Simulation summary

r2SCAN meta-GGA run on Ba2AlNbO6 in Fm-3m, cubic, Sn substitutional on Nb, sublattice concentration 1/4 (remark: doubtful) finished: total magnetization of the cell = 0.332 μ_B, largest atomic spin magnetic moment = 0.032 μ_B
r2SCAN meta-GGA run on Nb2SC MAX phase in P63/mmc, (11-20) surface, 8.2 Å film finished: surface energy γ = 2.06 J m-2
r2SCAN meta-GGA run on HfFeB4 in Cmmm, orthorhombic, neutral Fe antisite on the B site (site 1 of 3), 24-atom host supercell, chemical potentials taken from the elemental phases finished: energy of formation = 3.77 eV
WC run on (10-10)-oriented CdCN2 surface in R-3m, rhombohedral, 6.1 Å thick layer finished: ionization potential = 5.34 eV
GGA-PBEsol run on 2H-YCuO2, Na substitutional on Cu, sublattice concentration 1/8 finished: substitution energy = -1.20 eV
r2SCAN-L run on Cr in Pm-3n, cubic finished: near-Fermi-level density of states (DOS, window half-width ≈ 0.4 eV) = 0.813 states/eV per atom
r2SCAN meta-GGA run on Pd3Te2 in R32, rhombohedral finished: near-Fermi-level density of states (DOS, window half-width ≈ 0.2 eV) = 0.333 states/eV per atom
GGA-PBEsol run on CaMgIn in Pnma, orthorhombic finished: lowest optical phonon frequency at Γ (imaginary shown as negative) = 42.08 1/cm
HSE06+BSE run on BSe in R-3m, sheet, 1 layer finished: binding energy E_bind of the lowest momentum-direct exciton = 0.801 eV, energy of the first bright exciton = 3.457 eV
r2SCAN meta-GGA run on cubic Laves phase CaRh2, neutral vacant Rh site, in the calcium-rich limit, using a cell of 24 atoms finished: energy of formation = 0.78 eV
r2SCAN meta-GGA run on Pd2Au5Zn in Pbam, orthorhombic finished: lattice constant a = 5.737 Å, b lattice parameter = 11.48 Å, length of lattice vector c = 3.979 Å
optB88-vdW run on Hf2NbSnS8 in P2/m, N substituting for S (next to 1 Hf and 2 Sn), 1 in 16 finished: near-Fermi-level density of states (DOS, window half-width ≈ 0.4 eV) = 0.206 states/eV per atom
DD-RSH-CAM run on Ba4Au2AsP in P2/m, neutral Cu interstitial, 32-atom cell (remark: doubtful: the k-mesh, or the interpolation on it, may be too coarse) finished: total magnetization of the cell = 1 μ_B, largest atomic spin magnetic moment = 0.054 μ_B
HSE06 hybrid DFT run on V2S3 in R-3c, (11-20) surface, 8.4 Å film finished: largest atomic spin magnetic moment = 2.085 μ_B
SOGGA run on (100)-oriented Cu2HfS3 surface in P2_1/m, monoclinic, 18.1 Å thick layer finished: ionization potential = 4.85 eV
r2SCAN+D3(BJ)-ATM run on WSTe in F-43m, Cl substituting for S, 1 in 16 (remark: doubtful: the cells may differ in a second way, such as a distortion that only some of them made, so their differences needn't come from the stated change) finished: substitution energy = 0.53 eV
SevenNet-0 (machine-learned potential) run on AgAlSe2 in P3m1 finished: cell volume per atom = 21.9 Å^3/atom; vs measured: AgAlSe2 (I-42d): volume = 23.83 Å³/atom (diffraction)
r2SCAN meta-GGA run on Ca2ZrSnS6 in P21/c (remark: doubtful: it includes the strain energy of another functional's geometry) finished: enthalpy of formation = -1.60 eV/atom
HSE12 run on IrRhZnGa in F-43m finished: near-Fermi-level density of states (DOS, window half-width ≈ 0.2 eV) = 0.188 states/eV per atom, average Fermi velocity = 11.85 10⁵ m/s
r2SCAN meta-GGA run on Mg9In2Al in P4/mmm, Ga substituting for Mg (site 1 of 4), 1 in 36 finished: substitution energy = -0.08 eV
r2SCAN meta-GGA run on Co2Ge3O8 in C2/m, (100) surface, 9.5 Å film finished: magnetic moment = 0.46 Bohr magnetons per atom
SCAN+rVV10 run on Co2AlSi in P4/mmm, (110) surface, 3.8 Å film (remark: doubtful) finished: workfunction = 4.93 eV
DFT-LDA run on (110)-oriented InBi surface in I4/m, tetragonal, 8.5 Å thick layer (remark: doubtful) finished: near-Fermi-level density of states (DOS, window half-width ≈ 0.2 eV) = 0.610 states/eV per atom
HSE06 hybrid DFT run on (100)-oriented HgZn2S3 surface in Imm2, orthorhombic, 7.8 Å thick layer finished: EA = 3.86 eV
GGA-PBEsol run on ScCu4Ga3O8 in P2/m, monoclinic, neutral vacant O site (site 3 of 4), 32-atom host supercell, chemical potentials taken from the elemental phases finished: energy of formation = 4.84 eV
r2SCAN meta-GGA run on CoFe3Ni8 in Fmmm, orthorhombic finished: magnetic moment = 1.36 Bohr magnetons per atom
r2SCAN+rVV10 run on MnPdO4 in C2/m, monoclinic, ultrathin sheet, number of layers: 2 (remark: not the ground state) finished: largest atomic spin magnetic moment = 2.709 μ_B
GGA-PBEsol run on (100)-oriented LaRhNiSnAs surface in P4/nmm, tetragonal, 6.4 Å thick layer (remark: doubtful: the cell's symmetry or starting geometry may have kept it from a lower structure) finished: surface energy γ = 1.19 J m-2
GGA-PBEsol run on In5N3P2 in R3m, rhombohedral finished: stiffness matrix element C33 = 182.8 GPa, stiffness matrix element C44 = 30.67 GPa, VRH Poisson's ratio = 0.330, theoretical Vickers hardness (Hv, empirical model) = 5.445 GPa, longitudinal acoustic velocity (polycrystalline average) = 4.900 km/s, transverse elastic wave velocity in the polycrystal = 2.469 km/s
PBEsol+SOC run on (001)-oriented Mn2Ge surface in I4/mmm, tetragonal, 12.3 Å thick layer finished: theoretical bandgap = 0.00 eV
SevenNet-0 (machine-learned potential) run on CaPb2Te3 in Immm finished: Voigt–Reuss–Hill shear modulus = 19.88 GPa, polycrystalline Young's modulus (Hill) = 50.41 GPa, VRH Poisson's ratio = 0.268, longitudinal acoustic velocity (polycrystalline average) = 3.067 km/s, transverse elastic wave velocity in the polycrystal = 1.727 km/s, elastic-constant Debye temperature TD = 175.3 K
HSE12 run on (001)-oriented BaTeSe2 surface in C2/c, monoclinic, 10.8 Å thick layer (remark: doubtful: it includes the strain energy of another functional's geometry) finished: surface energy γ = 0.14 J m-2